DFT results

Compound & Symmetry & System & Theory & Remark & Result & observed \\
\hline
SnPb$_2$Mg$_3$Se$_6$ & C2/m & (010)-oriented surface, d$_{slab}$ = 18.5 Å & PBE0@PBE & - & theoretical band gap 1.49 eV & - \\
rutile HfO2 & P42/mnm & - & PBE0 & - & theoretical band gap 6.27 eV & HfO2 (P21/c): band gap 5.9 eV \\
beta-silicon nitride & P6$_3$/m & (0001)-oriented surface, d$_{slab}$ = 4.4 Å & DFT (LDA) & doubtful: it includes the strain energy of another functional's geometry & surface formation energy 3.24 J/m^2 & Si3N4 (phase not stated): mean surface energy 1.8 J/m² (clean powder surface) \\
palladium ditelluride (PdTe$_2$) & P$\bar{3}$m1 & - & DFT-PBEsol & - & electronic DOS in a window of about ±0.4 eV centered on the Fermi energy 0.436 states/eV per atom & - \\
Li$_7$Pb$_2$ & Cmmm & antimony substituting for lead (next to 13 Li and 1 Pb), substitution level 1/8 & DFT-r2SCAN & - & ΔE$_{sub}$ -1.18 eV & - \\
CoCl2 & - & sheet & LDA (VWN) & - & maximum local spin moment 2.449 Bohr magnetons & - \\
orthorhombic copper germanium selenide & - & (100)-oriented surface, d$_{slab}$ = 6.0 Å & DFT-r2SCAN & - & mean nearest-neighbour (NN) spacing 2.352 angstrom; z$_{max}$ − z$_{min}$ of the slab's atomic positions 4.485 angstrom; closest atom–atom distance 2.329 angstrom & - \\
CdZnO$_2$ & P3m1 & nitrogen substituting for oxygen (next to 4 Zn), substitution level 1/16 & DFT-r2SCAN & - & unit-cell parameter a 3.388 angstrom; unit-cell edge length c 11.31 angstrom; mean dopant–neighbour distance over the 4 closest atoms 1.985 angstrom; volume change per atom -0.088 % & - \\
Zr$_3$CN$_2$ & P$\bar{3}$m1 & - & DFT-PBEsol & without LO-TO splitting & highest phonon wavenumber at q = 0 (without LO–TO splitting) 586 cm⁻¹ & - \\
YCu & Pm$\bar{3}$m & (110)-oriented surface, d$_{slab}$ = 12.3 Å & DFT-PBE & - & E$_{vac}$ − E$_F$ 3.26 eV & - \\
rock-salt KCl & Fm-3m & (110) surface, 8.8 Å film & rSCAN & - & theoretical direct band gap 5.083 eV & bulk KCl (rock-salt, Fm-3m): band gap 8.5 eV (approximate) \\
GaAl$_5$N$_6$ & Cm & carbon substituting for nitrogen (site 1 of 6), C doping level: 8.33% & DFT-PBE & - & unit-cell parameter a 11.52 angstrom; cell length b 3.157 angstrom; unit-cell edge length c 7.481 angstrom; mean dopant–neighbour distance over the 4 closest atoms 1.964 angstrom; volume change per atom 1.507 % & - \\
Hf$_2$Te$_3$S$_3$ & - & neutral missing hafnium atom (site 1 of 2) in a sheet, supercell size: 32 atoms, reference: pure elements & DFT-PBE & - & E$_f$ 4.12 eV & - \\
Ti2V2CN & C2/m & (100) surface, 6.8 Å film & DFT-r2SCAN & doubtful: it includes the strain energy of another functional's geometry & surface formation energy 2.52 J/m^2 & - \\
Hf2GeSiO8 & I-4 & - & DFT-PBEsol & - & cell volume per atom 10.0 A^3/atom & - \\
stannous oxide (SnO) & Pmn2$_1$ & nanosheet, 1-layer & rVV10 & - & conduction band minimum below the vacuum level 3.04 eV & SnO (P4/nmm): electron affinity 3.8 eV (printed film about 4 nm thick, UPS) \\